Computed values

[PET-MAD-S 1.6 (machine-learned potential)] Cd1 Mg4 Se5 (space group R3m): bulk modulus = 48 GPa
[GGA-PBE] Co2Pd (space group I4/mmm), (110) surface, 3.7 Å film: mean distance to the nearest neighbour = 2.364 Å, distance between the film's outermost nuclei = 2.098 Å, shortest distance between two atoms = 2.261 Å
[GGA-PBE] hexagonal diamond Si, Ga(Si), sublattice concentration 1/36: computed widest gap near the Fermi level = 0.372 eV, computed gap between filled and empty levels = 0.000 eV [experimental value: undoped Si (4-layer polytype, P63/mmc): band gap = 1.2 eV (optical transmission)]
[r²SCAN] Th3Al2 (space group P4/mbm): lattice constant a = 8.595 Å, lattice constant c = 3.731 Å [experimental value: a = 8.134, c = 4.221 Å (tetragonal)]
[GGA-PBE] Al2 P1 Sb1 (space group P4̄m2): lattice constant a = 4.141 Å, lattice constant c = 5.877 Å
[non-SCC DFTB (tight binding)] C1 Si1 (space group P6₃/mmc): volume = 11.5 Å³ per atom [experimental value: C1 Si1 (R3m): volume = 10.36 Å³/atom (diffraction)]
[optB86b-vdW] Bi3 Sb1 V6 (space group R3m): density of states within about 0.4 eV of the Fermi level = 0.928 states/eV per atom
[GGA-PBEsol] Al1 N4 Sc2 Y1 (space group Pmm2): highest zone-centre vibration of the computed cell = 676.2 cm⁻¹
[GGA-PBEsol] Ag1 Al3 (space group P6̄m2): density of states within about 0.2 eV of the Fermi level = 0.371 states/eV per atom
[GGA-PBE] (110)-oriented Ni1 W1 surface (space group P4/mmm), 11.2 Å thick film: work function = 4.35 eV
[DFT-LDA] Mn2ZnAl (space group P4/mmm) (remark: doubtful: it includes the strain energy of another functional's geometry): formation energy = -0.01 eV per atom
[PBE+D3(BJ)] Sn3GeSe8 (space group P2/m), sheet, 1 layer: electron affinity = 5.39 eV
[GGA-PBE] delta-AuSn (space group P63/mmc), (10-10) surface, 7.6 Å film: density of states within about 0.2 eV of the Fermi level = 0.561 states/eV per atom
[GGA-PBE] RuNiAl2 (space group P4/mmm), (110) surface, 6.3 Å film: density of states within about 0.2 eV of the Fermi level = 0.481 states/eV per atom
[GGA-PBE] Mn2FeGe (space group Ama2): volume = 12.0 Å³ per atom
[GGA-PBE] (010)-oriented Co1 Ni1 Pt1 surface (space group Imm2), 7.3 Å thick film: surface energy = 2.22 J/m²
[GGA-PBEsol] Al5 As4 Sb1 (space group I4̄), Te(Sb), sublattice concentration 1/4 (remark: doubtful): net spin moment of the cell = 0.012 μB, largest spin moment on one atom = 0.000 μB
[GGA-PBE] PtNiSi2 (space group P4mm), (110) surface, 4.6 Å film (remark: doubtful: it includes the strain energy of another functional's geometry): surface energy = 0.82 J/m²
[GGA-PBEsol] TiCo2Al (space group P4/mmm), (110) surface, 8.3 Å film: mean distance to the nearest neighbour = 2.429 Å, distance between the film's outermost nuclei = 6.442 Å, shortest distance between two atoms = 2.353 Å
[GGA-PBEsol] (110)-oriented chalcopyrite CuInS₂ surface, 7.9 Å thick film: ionization potential = 5.00 eV [experimental value: CuInS2 (I-42d): ionisation energy = 5.05 eV]
[MACE-MPA-0 (machine-learned potential)] Mg1 O3 Zn2 (space group R3), Vac(O)× (site 1 of 4), supercell size: 24 atoms, reference: pure elements: formation energy = 4.36 eV
[PBE+D3(BJ)] P1 Sb1 (space group Aem2): computed band gap = 0.00 eV
[GGA-PBE] (112̄0)-oriented h-MgO surface (space group P6₃/mmc), 3.5 Å thick film: ionization potential = 5.52 eV [experimental value: MgO (Fm-3m): ionisation energy = 6.7 eV (MIES)]
[GGA-PBEsol] (010)-oriented Cd3 S1 Se2 surface (space group Imm2), 6.4 Å thick film: surface energy = 0.37 J/m²
[DFT-LDA] Cd1 Mg2 O5 Zn2 (space group Cm), Vac(O)× (next to 4 Mg), calculated in a cell of 30 atoms: net spin moment of the cell = 0.000 μB, largest spin moment on one atom = 0.000 μB
[r²SCAN] Ge1 Si1 (space group P3̄m1) (remark: doubtful: it includes the strain energy of another functional's geometry): formation energy = 0.03 eV per atom
[PBE+D3(BJ)] antifluorite Mg₂Sn (space group Fm3̄m): volume = 25.5 Å³ per atom [experimental value: volume = 25.80 Å³/atom (diffraction)]
[LDA (VWN)] MgAgSb (space group F-43m): density of states within about 0.4 eV of the Fermi level = 0.162 states/eV per atom
[r²SCAN] zinc-blende GaP (space group F-43m), (110) surface, 15.4 Å film: computed band gap = 1.37 eV [experimental value: bulk GaP (F-43m): band gap = 2.26 eV (approximate)]
[GGA-PBE] (101̄0)-oriented wurtzite BP surface, 8.3 Å thick film: ionization potential = 5.15 eV
[PET-MAD-S 1.6 (machine-learned potential)] Ag2 Bi1 Cs2 K2 Sb1 (space group Pm): formation energy = -0.45 eV per atom
[PBE+D3(BJ)] Mo1 S6 Te2 W3 (space group Pm): hole mass (harmonic mean over directions) = 0.842 m_e